| compound | symmetry | case | theory | remark | volume [Å³/atom] | lab value |
|---|---|---|---|---|---|---|
| high-temperature clinoenstatite (MgSiO3) | C2/c | - | PET-OMat-S+D3(BJ) (machine-learned potential) | - | 10.9 | MgSiO3 (Pbca): volume 10.42 Å³/atom (diffraction) |
| CoSnH3 | Cmcm | at 4 GPa | rVV10 | - | 10.1 | - |
| Cs2AgYBr6 | I4/mmm | - | DFT (r2SCAN) | - | 35.7 | - |
| W$_2$MoN$_3$ | P$\bar{6}$m2, #187 | - | DFT-PBE | - | 10.3 | - |
| Cs2AgInCl6 double perovskite | Fm-3m | - | PET-OMat-S+D3(BJ) (machine-learned potential) | - | 29.0 | volume 28.68 Å³/atom (213 K, diffraction) |
| ZnI2 | P42/nmc | - | DFT (LDA) | - | 34.1 | - |
| BiSbSeTe$_2$ | P2$_1$/m, #11 | - | PBE+D3(BJ) | - | 30.8 | - |
| ordered Al$_{0.5}$In$_{0.5}$GaO$_3$ | R3, #146 | - | DFT-PBE | - | 10.4 | - |
| Ti$_4$VCN$_4$ | R3m, #160 | +1.5% (0001) biaxial strain | DFT (LDA) | - | 9.3 | - |
| silver diphosphide | P2$_1$/c, #14 | - | PW91 | - | 19.4 | volume 18.76 Å³/atom (diffraction) |
| cubic caesium lead fluoride | Pm$\bar{3}$m, #221 | - | PBE+SOC | - | 23.0 | volume 22.12 Å³/atom (diffraction) |
| lanthanum titanium trioxide | P$\bar{3}$m1, #164 | - | DFT-PBE | - | 13.4 | LaTiO3 (Pm-3m): volume 12.05 Å³/atom (diffraction) |
| Cr2SbTe | P-6m2 | -1.2% biaxial strain in the (0001) plane | r²SCAN+rVV10 | - | 21.8 | - |
| fcc aluminium | - | - | DFT-PBE | - | 16.4 | volume 16.41 Å³/atom (diffraction) |
| ordered Sn$_{0.625}$Ge$_{0.375}$O | Cm, #8 | under an applied pressure of 0.5 GPa | rev-vdW-DF2 | doubtful: the cell's symmetry or starting geometry may have kept it from a lower structure | 16.4 | - |
| ordered In$_{0.6}$Ga$_{0.4}$P$_{0.2}$Sb$_{0.8}$ | R3m, #160 | - | PET-OMAD-S (machine-learned potential) | - | 30.2 | - |
| ordered W$_{0.25}$Mo$_{0.75}$Se$_2$ | Pmm2, #25 | ε_[100] = +0.75%, uniaxial | GFN1-xTB (tight binding) | doubtful: it relaxed to a cell whose proportions differ from the given one's by over 8% | 19.8 | - |
| BaLu$_2$Zr | P$\bar{6}$m2, #187 | - | PET-MAD-S 1.6 (machine-learned potential) | - | 30.7 | - |
| CsLiCrO$_3$ | Cmcm, #63 | - | PBE+U | - | 17.0 | - |
| ordered Hf$_{0.75}$Zr$_{0.25}$O$_2$ | I$\bar{4}$2m, #121 | - | DFT-PBEsol | - | 10.9 | - |
| CuPt-ordered InGaAs2 | R3m | +0.5% biaxial strain in the (0001) plane | PET-OMAD-S (machine-learned potential) | - | 25.7 | - |
| SbSeS | C2/m, #12 | under an applied pressure of 1.5 GPa | revPBE+D3(BJ) | - | 22.7 | - |
| ordered In$_{0.5}$Sc$_{0.5}$N | P3m1, #156 | - | PW91 | - | 15.3 | - |
| 2H-copper(I) gallium oxide | P6$_3$/mmc, #194 | - | DFT (LDA) | - | 10.7 | CuGaO2 (R-3m): volume 11.32 Å³/atom (diffraction) |
| CaBi$_2$Pb | P4/mmm, #123 | - | SevenNet-l3i5 (machine-learned potential) | - | 31.3 | - |
| KAgTe | P4/nmm, #129 | - | PET-MAD-S 1.6+D3(BJ) (machine-learned potential) | - | 29.3 | - |
| ordered Cd$_{0.5}$Zn$_{0.5}$ClBr | Cm, #8 | - | PET-MAD-S 1.6+D3(BJ) (machine-learned potential) | - | 25.0 | - |
| SrCd$_3$F$_8$ | Pm$\bar{3}$m, #221 | under an applied pressure of 8 GPa | DFT-PBEsol | - | 12.9 | - |
| LiAg$_2$Sn | P4/mmm, #123 | - | DFT (r2SCAN) | - | 18.2 | LiAg2Sn (Fm-3m): volume 17.90 Å³/atom (293 K, diffraction) |
| CuPd$_5$P$_2$As$_2$ | Fmm2, #42 | - | PET-OMat-S (machine-learned potential) | - | 18.2 | - |
| Au$_4$Ag$_5$Sn$_3$ | P3m1, #156 | +2.4% (0001) biaxial strain | DFT-PBEsol | - | 19.1 | - |
| zinc metasilicate ilmenite | - | - | DFT-PBEsol | - | 9.0 | ZnSiO3 (C2/c): volume 11.05 Å³/atom (diffraction) |